Computed values

According to r²SCAN, Y2Pt3Si in R-3m (at the lattice parameters of Y2Rh3Si) has a basal-plane resistivity due to electron-phonon scattering at 300 K of 30.97 μΩ·cm, a ρ_c (phonon-limited, 300 K) of 12.07 μΩ·cm, an electron-phonon coupling constant λ of 0.463 and a mean free path of electrons at 300 K of 7.022 nm.
According to r²SCAN, Ta2TiWC2 in P3m1 (remark: doubtful) has a basal-plane resistivity due to electron-phonon scattering at 300 K of 38.46 μΩ·cm, a ρ_c (phonon-limited, 300 K) of 74.92 μΩ·cm, an electron-phonon coupling constant λ of 0.156 and a mean free path of electrons at 300 K of 12.19 nm.
At the r²SCAN level, YCu4Zn2 in I4/mmm shows a basal-plane resistivity due to electron-phonon scattering at 300 K of 15.08 μΩ·cm, a ρ_c (phonon-limited, 300 K) of 15.84 μΩ·cm, an electron-phonon coupling constant λ of 0.424 and a mean free path of electrons at 300 K of 7.518 nm.
At the r²SCAN level, Ag2LaSi2 in P4/mmm shows a basal-plane resistivity due to electron-phonon scattering at 300 K of 18.71 μΩ·cm, a ρ_c (phonon-limited, 300 K) of 10.68 μΩ·cm, an electron-phonon coupling constant λ of 0.389 and a mean free path of electrons at 300 K of 8.928 nm.
According to r²SCAN, ZrNbSiC in P63mc (at the lattice parameters of ZrNbAlC) has a basal-plane resistivity due to electron-phonon scattering at 300 K of 24.96 μΩ·cm, a ρ_c (phonon-limited, 300 K) of 67.64 μΩ·cm, an electron-phonon coupling constant λ of 0.646 and a mean free path of electrons at 300 K of 4.552 nm.
According to r²SCAN, BaCu2Al in R-3m has a basal-plane resistivity due to electron-phonon scattering at 300 K of 12.35 μΩ·cm, a ρ_c (phonon-limited, 300 K) of 96.05 μΩ·cm, an electron-phonon coupling constant λ of 0.432 and a mean free path of electrons at 300 K of 8.116 nm.
At the r²SCAN level, YIrGa5 in P4/mmm shows a basal-plane resistivity due to electron-phonon scattering at 300 K of 17.34 μΩ·cm, a ρ_c (phonon-limited, 300 K) of 25.23 μΩ·cm, an electron-phonon coupling constant λ of 0.411 and a mean free path of electrons at 300 K of 9.114 nm.
According to GGA-PBEsol, HfTi2 in P-6m2 has a basal-plane resistivity due to electron-phonon scattering at 300 K of 54.94 μΩ·cm, an electron-phonon coupling constant λ of 0.656 and a mean free path of electrons at 300 K of 2.599 nm.
At the GGA-PBEsol level, GaAl5 in P-3m1 shows a basal-plane resistivity due to electron-phonon scattering at 300 K of 3.913 μΩ·cm, a ρ_c (phonon-limited, 300 K) of 3.491 μΩ·cm, an electron-phonon coupling constant λ of 0.519 and a mean free path of electrons at 300 K of 15.31 nm.
At the GGA-PBEsol level, Mg3ZnAl3Ge2 in P-62m shows a basal-plane resistivity due to electron-phonon scattering at 300 K of 23.06 μΩ·cm, a ρ_c (phonon-limited, 300 K) of 20.00 μΩ·cm, an electron-phonon coupling constant λ of 0.431 and a mean free path of electrons at 300 K of 8.559 nm.
According to r²SCAN, Mg5InSi in P4/mmm has a basal-plane resistivity due to electron-phonon scattering at 300 K of 10.31 μΩ·cm, a ρ_c (phonon-limited, 300 K) of 12.28 μΩ·cm, an electron-phonon coupling constant λ of 0.372 and a mean free path of electrons at 300 K of 13.74 nm.
According to r²SCAN, CuAuAgIn in P42/mmc (at the lattice parameters of PdAuAgIn) has a basal-plane resistivity due to electron-phonon scattering at 300 K of 8.282 μΩ·cm, a ρ_c (phonon-limited, 300 K) of 10.87 μΩ·cm, an electron-phonon coupling constant λ of 0.540 and a mean free path of electrons at 300 K of 10.37 nm.
According to r²SCAN, PtAl3 in P-3m1 has a basal-plane resistivity due to electron-phonon scattering at 300 K of 8.887 μΩ·cm, a ρ_c (phonon-limited, 300 K) of 14.10 μΩ·cm, an electron-phonon coupling constant λ of 0.461 and a mean free path of electrons at 300 K of 11.38 nm.
According to GGA-PBEsol, TiZn3Ga3 in R-3m has a basal-plane resistivity due to electron-phonon scattering at 300 K of 14.27 μΩ·cm, a ρ_c (phonon-limited, 300 K) of 20.78 μΩ·cm, an electron-phonon coupling constant λ of 0.287 and a mean free path of electrons at 300 K of 11.70 nm.
At the r²SCAN level, LuScSe2 in R3m (remark: doubtful) shows a basal-plane resistivity due to electron-phonon scattering at 300 K of 47.77 μΩ·cm, a ρ_c (phonon-limited, 300 K) of 77.28 μΩ·cm, an electron-phonon coupling constant λ of 0.190 and a mean free path of electrons at 300 K of 8.620 nm.
According to r²SCAN, YZnBC in P4/nmm has a basal-plane resistivity due to electron-phonon scattering at 300 K of 24.13 μΩ·cm, a ρ_c (phonon-limited, 300 K) of 21.95 μΩ·cm, an electron-phonon coupling constant λ of 0.604 and a mean free path of electrons at 300 K of 6.370 nm.
At the r²SCAN level, RuIrNiAl3 in P4mm shows a basal-plane resistivity due to electron-phonon scattering at 300 K of 7.465 μΩ·cm, a ρ_c (phonon-limited, 300 K) of 8.074 μΩ·cm, an electron-phonon coupling constant λ of 0.165 and a mean free path of electrons at 300 K of 26.17 nm.
According to r²SCAN, Ti2Ag in I4/mmm has a basal-plane resistivity due to electron-phonon scattering at 300 K of 24.84 μΩ·cm, a ρ_c (phonon-limited, 300 K) of 17.22 μΩ·cm, an electron-phonon coupling constant λ of 0.289 and a mean free path of electrons at 300 K of 7.767 nm.
At the GGA-PBEsol level, TiRh2Li in P4/mmm (on the lattice of TiRh2Zn) shows a basal-plane resistivity due to electron-phonon scattering at 300 K of 7.615 μΩ·cm, a ρ_c (phonon-limited, 300 K) of 7.102 μΩ·cm, an electron-phonon coupling constant λ of 0.188 and a mean free path of electrons at 300 K of 15.87 nm.
At the r²SCAN level, hexagonal Ni3Sn shows a basal-plane resistivity due to electron-phonon scattering at 300 K of 17.22 μΩ·cm, a ρ_c (phonon-limited, 300 K) of 7.019 μΩ·cm, an electron-phonon coupling constant λ of 0.161 and a mean free path of electrons at 300 K of 12.27 nm. Experiment gives it a resistivity of 6.5 μΩ cm (single crystal, 300 K, resistivity with current along c).
At the r²SCAN level, Hf2GaC in P63/mmc shows a basal-plane resistivity due to electron-phonon scattering at 300 K of 13.81 μΩ·cm, a ρ_c (phonon-limited, 300 K) of 70.12 μΩ·cm, an electron-phonon coupling constant λ of 0.284 and a mean free path of electrons at 300 K of 9.976 nm.
According to r²SCAN, CaIrGe3 in I4mm has a basal-plane resistivity due to electron-phonon scattering at 300 K of 37.75 μΩ·cm, a ρ_c (phonon-limited, 300 K) of 23.91 μΩ·cm, an electron-phonon coupling constant λ of 0.492 and a mean free path of electrons at 300 K of 6.830 nm.
At the r²SCAN level, BaLaTe2 in R-3m shows a basal-plane resistivity due to electron-phonon scattering at 300 K of 33.14 μΩ·cm, a ρ_c (phonon-limited, 300 K) of 33.13 μΩ·cm, an electron-phonon coupling constant λ of 0.285 and a mean free path of electrons at 300 K of 7.456 nm.
According to r²SCAN, Zr2AgIn in P4/mmm has a basal-plane resistivity due to electron-phonon scattering at 300 K of 27.37 μΩ·cm, a ρ_c (phonon-limited, 300 K) of 45.13 μΩ·cm, an electron-phonon coupling constant λ of 0.526 and a mean free path of electrons at 300 K of 5.503 nm.